Computed values

formula	space group	case	observed	theory	remark	result
ordered Mg₀.₄Zn₀.₆O	R3m, No. 160	under 3 GPa	-	DFT-LDA	-	average volume per atom 11.3 Å³ per atom
SrBaZr2O6	P4/mmm	on the lattice of SrPbZr2O6	-	PBE0@PBE	-	theoretical E_gap 5.84 eV
InSb	-	uniaxial [001] strain of +1%	unstrained InSb (F-43m): volume = 33.85 Å³/atom (diffraction)	CHGNet 0.3.0 (machine-learned potential)	-	average volume per atom 36.7 Å³ per atom
WSiC₂	P3m1, No. 156	(0001) in-plane biaxial strain of +2.25%, no out-of-plane cell relaxation	-	DFT (PBEsol)	without LO-TO splitting	highest Γ-point phonon frequency 725 cm^-1
TiSnSSe₃	-	ultrathin sheet, uniaxial strain of +2% parallel to the shortest primitive vector	-	DFT-LDA	doubtful	energy difference ΔE with respect to the unstrained lattice 2.398 meV/atom
ZrPtP2F2	Pm	-	-	vdW-DF-cx	-	theoretical E_gap 0.00 eV
P	-	ultrathin sheet	-	DFT (PBE)	-	ionization potential 5.04 eV
ordered Ba₀.₅Sr₀.₅CuO₂	Amm2, No. 38	-	-	MACE-MPA-0 (machine-learned potential)	-	frequency of the lowest Γ-point optical mode (negative values denote imaginary frequencies) 61.71 cm^-1
Li₂AgAl₃O₆	C2/m, No. 12	(001)-plane biaxial strain: -1.6%	-	DFT (PBE)	doubtful	hole effective mass (harmonic mean over directions) 3.485 m_0
ordered InP₀.₅As₀.₅	Pmm2, No. 25	(001)-plane biaxial strain: +4.5%	-	DFT (PBEsol)	-	lattice parameter a 4.425 Å; b-axis length 4.425 Å; lattice constant c 16.98 Å; crystallographic density D_x 5.027 g/cm^3; average nearest-neighbor distance 2.617 Å; minimum first-shell coordination distance d_min of P 2.596 Å
CrP	P6₃/mmc, No. 194	starting prototype: NiAs	-	PET-OMat-S (machine-learned potential)	-	polycrystalline shear modulus in the Voigt-Reuss-Hill approximation 136.7 GPa; aggregate Young's modulus Y (VRH) 327.5 GPa; energy relative to the Pnma phase 54.36 meV/atom
rhombohedral AgBiSe₂	-	-	volume = 24.77 Å³/atom (diffraction)	r2SCAN meta-GGA	-	average volume per atom 24.8 Å³ per atom
In₃AlGaN₂P₃	Cm, No. 8	-	-	r2SCAN meta-GGA	doubtful: it includes the strain energy of another functional's geometry	formation energy per atom -0.34 eV atom⁻¹
VSTe	P-3m1	-	-	r2SCAN+rVV10	-	net magnetization 0.30 μB per atom
Se₃O₄	Pmmm, No. 47	-	-	r2SCAN meta-GGA	doubtful: it includes the strain energy of another functional's geometry	formation energy per atom -0.12 eV atom⁻¹
SbGaAs₂	P4̄m2, No. 115	-	-	PBE+D3(BJ)	-	theoretical E_gap 0.00 eV